Simulation summary

compound & symmetry & system & theory & remark & result & experimental value \\
\hline
Bi4Sb2Te9 & C2/m & ε_[010] = -4.5%, uniaxial & B3LYP & - & calculated energy gap 0.57 eV & - \\
Si2GeSn & P3m1 & at 2 GPa & GGA-PBE & - & change in cell volume -2.969 % & - \\
Au2BiSn intermetallic & P-6m2 & - & GGA-PBEsol & - & compression modulus 90 GPa & - \\
pyrochlore Hg2Ta2O7 & - & - & PW91+U & - & calculated energy gap 0.53 eV & band gap 1.8 eV (n-type electrode) \\
SiGe5N8 & Pm & -0.5% uniaxial strain along [010] & GGA-PBEsol & - & longest Ge bond length in the first coordination shell 1.872 Å; strain averaged over the two transverse directions 0.102 % & - \\
CdHgZn2S4 & P3m1 & +3% biaxial strain in the (0001) plane & r²SCAN & - & lattice strain perpendicular to the (0001) planes -2.107 % & - \\
PbAs2O6 & P-31m & - & r²SCAN+rVV10 & - & compression modulus 136 GPa & - \\
Ga2AsCl & Pmn21 & - & GGA-PBEsol & - & compression modulus 27 GPa & - \\
copper zirconium phosphide Cu2ZrP2 & P-3m1 & (0001) plane strained biaxially by +1.6% & LDA & - & average DOS within approximately ±0.2 eV of the Fermi level 0.131 states/eV per atom; energy relative to the unstrained structure 6.486 meV/atom; average in-plane stress (tensile positive) 4.312 GPa & - \\
zinc hafnium tin nitride Zn2HfSnN4 & Pc & ε_[010] = +1.5%, uniaxial & GGA-PBEsol & - & hole effective mass (harmonic mean over directions) 1.452 m0 & - \\
MnFe2CoNi8 intermetallic & C2/m & uniaxial ε_[100] = +2%, ε⊥ = 0 & SevenNet-0 (machine-learned potential) & - & energy relative to the unstrained structure 3.702 meV/atom; σ (uniaxial, tension positive) 5.232 GPa & - \\
hexagonal molybdenum disilicide & - & - & PW91 & - & lowest optical phonon frequency at Γ (imaginary shown as negative) 194.1 cm⁻¹ & - \\
hafnium zirconium sulfide Hf4ZrS10 & C2/m & - & GGA-PBEsol & - & mass density 6.866 g/cm³; mean nearest-neighbour distance 2.520 Å; a-axis lattice constant 11.82 Å; unit-cell parameter b 4.672 Å; unit cell dimension c 11.19 Å; conventional unit cell angle β 118.2 ° & - \\
indium(III) telluride & - & two-dimensional structure, biaxial strain ε∥ = -1% & GGA-PBEsol & doubtful & energy relative to the unstrained structure 2.178 meV/atom & - \\
magnesium mercury iodide MgHgI4 & P-4m2 & - & PBE+D3(BJ) & - & cell volume per atom 39.9 Å³/atom & - \\
norsethite BaMgC2O6 & R-3m & - & MACE-MPA-0 (machine-learned potential) & - & E_f -2.33 eV per atom & formation enthalpy -2351 kJ/mol (powder, 298.15 K, temperature dependence of the solubility product) \\